First-principles data

tetragonal TaAgCu2 in I4/mmm, tetragonal; DFT-PBEsol; formation energy from the elements 0.18 eV/atom
tetragonal MgCu2SnTe4 in P-42m, tetragonal; DFT-PBEsol; formation energy from the elements -0.26 eV/atom
CaSn2Se3 in P-3m1; DFT-PBEsol; formation energy from the elements -0.94 eV/atom
hexagonal MnCdSe2 in P-6m2, hexagonal, 4 + 4 superlattice; DFT-r2SCAN (remark: not the ground state); formation energy from the elements -0.71 eV/atom
tetragonal NaPoS2 in I4_1/amd, tetragonal; DFT-HSE06 (remark: doubtful: it includes the strain energy of another functional's geometry); formation energy from the elements -0.50 eV/atom
orthorhombic TiPdAu in Cmmm, orthorhombic, 1 + 1 superlattice; optPBE-vdW; formation energy from the elements -0.57 eV/atom
orthorhombic IrGe in Pnma, orthorhombic; DFT-r2SCAN; formation energy from the elements -0.33 eV/atom [experimental value: formation enthalpy = -66.2 kJ/mol (by direct synthesis calorimetry)]
monoclinic Y2Ni2Cu2ZnCd in Pc, monoclinic, 2 + 2 superlattice; DFT-PBEsol; formation energy from the elements -0.25 eV/atom
tetragonal Sr3Zn in P4/mmm, tetragonal; BEEF-vdW (remark: doubtful: it includes the strain energy of another functional's geometry); formation energy from the elements -0.12 eV/atom
NaCdInS3 in Cm; PET-OMat-S (machine-learned potential); formation energy from the elements -0.78 eV/atom
tetragonal Fe6Sc2N in P4/mmm, tetragonal; DFT-PBEsol; formation energy from the elements -0.20 eV/atom
cubic Sc2RuCu in Fm-3m, cubic; DFT-r2SCAN; formation energy from the elements -0.49 eV/atom
InGa3PNAs2 in Pmm2, 1 + 1 superlattice; PET-OMat-S (machine-learned potential); formation energy from the elements -0.15 eV/atom
V2Ru2CoNiPt2 in Pmmm, 1 + 1 superlattice; rSCAN (remark: doubtful: it includes the strain energy of another functional's geometry); formation energy from the elements -0.29 eV/atom
tetragonal PtRhCo8 in P4/m, tetragonal, 1 + 1 superlattice; SOGGA (remark: doubtful: it includes the strain energy of another functional's geometry); formation energy from the elements 0.02 eV/atom
orthorhombic CoAgPtNiAl4 in Pmm2, orthorhombic, 2 + 2 superlattice; DFT-PBEsol; formation energy from the elements -0.58 eV/atom
Hf4ZnSn in P4/nmm, 2 + 2 superlattice; MACE-MPA-0 (machine-learned potential); formation energy from the elements -0.19 eV/atom
orthorhombic ZrTa3Sn2 in Fmm2, orthorhombic; DFT (LDA) (remark: doubtful: it includes the strain energy of another functional's geometry); formation energy from the elements 0.10 eV/atom
hexagonal VB2; RPA@r²SCAN; formation energy from the elements -0.72 eV/atom [experimental value: formation enthalpy = -203.9 kJ/mol, or -0.7044 eV/atom (hexagonal)]
rhombohedral MgCN2 in R-3m, rhombohedral; RPA@r²SCAN; formation energy from the elements -0.67 eV/atom [experimental value: formation enthalpy = -60.3 kcal/mol (298 K)]
FePtCo2Mn8 in Pm; DFT-HSE06 (remark: doubtful: it includes the strain energy of another functional's geometry); formation energy from the elements 0.66 eV/atom
monoclinic Pt3PdCoNiSi6 in Pm, monoclinic; DFT-PBEsol; formation energy from the elements -0.61 eV/atom
orthorhombic NbW3 in Immm, orthorhombic; RPA@r²SCAN; formation energy from the elements -0.04 eV/atom
tetragonal WSiO4 in I4_1md, tetragonal; DFT (LDA) (remark: doubtful: it includes the strain energy of another functional's geometry); formation energy from the elements -2.50 eV/atom
VO2(R); DFT-r2SCAN; formation energy from the elements -2.62 eV/atom [experimental value: formation enthalpy = -713 kJ/mol (tetragonal)]
monoclinic CaPbCu4O6 in P2_1/m, monoclinic, 2 + 2 superlattice; DFT-PBEsol; formation energy from the elements -1.04 eV/atom
trigonal ScInTe2 in P-3m1, trigonal, 3 + 3 superlattice; DFT (LDA) (remark: doubtful: it includes the strain energy of another functional's geometry); formation energy from the elements -0.78 eV/atom
tetragonal HfPdRuCu in P4/mmm, tetragonal, 1 + 1 superlattice; TM; formation energy from the elements -0.48 eV/atom
monoclinic Ag2SnAsP in P2/m, monoclinic, 1 + 1 superlattice; OFR2 (remark: doubtful: it includes the strain energy of another functional's geometry); formation energy from the elements 0.11 eV/atom
orthorhombic RhPt2Ga2 in Cmmm, orthorhombic; PET-OMat-S (machine-learned potential); formation energy from the elements -0.52 eV/atom
tetragonal MgAlY6C2 in P4/mmm, tetragonal, 1 + 1 superlattice; DFT-HSE06 (remark: doubtful: it includes the strain energy of another functional's geometry); formation energy from the elements -0.45 eV/atom
cubic Nb6TlIn in Pm-3, cubic, 1 + 1 superlattice; SG4; formation energy from the elements 0.05 eV/atom